rVV10 run on NiV2F12 (#2), neutral vacant vanadium site (Va_V), 45-atom host supercell finished: highest spin magnetic moment among all atomic sites = 1.898 μB
r²SCAN run on MnCr2S4 (#2) finished: highest spin magnetic moment among all atomic sites = 4.127 μB; vs lab value: MnCr2S4 (Fd-3m): ordered moment = 4.7 μB (powder, for Mn, 4.2 K, neutron diffraction)
HSE run on NdH2O2Cl (#11), (010) surface plane, 3.8 Å thin film finished: highest spin magnetic moment among all atomic sites = 2.881 μB
LDA+U run on LiFeSn2O6 (C2/c), (001) surface, 11.0 Å film (remark: not the ground state) finished: highest spin magnetic moment among all atomic sites = 4.182 μB
HISS run on MoTlOI4 (#5), two-dimensional crystal, 3L (remark: not the ground state) finished: highest spin magnetic moment among all atomic sites = 0.539 μB
HSE run on CsCrTe2 (#166), (11-20) surface plane, 6.2 Å thin film finished: highest spin magnetic moment among all atomic sites = 3.712 μB
r²SCAN run on Y2NiF8 (C2/m), (110) surface, 5.5 Å film finished: highest spin magnetic moment among all atomic sites = 1.748 μB
HSE run on CuTa2O6 (#44), (100) surface plane, 11.3 Å thin film finished: highest spin magnetic moment among all atomic sites = 0.734 μB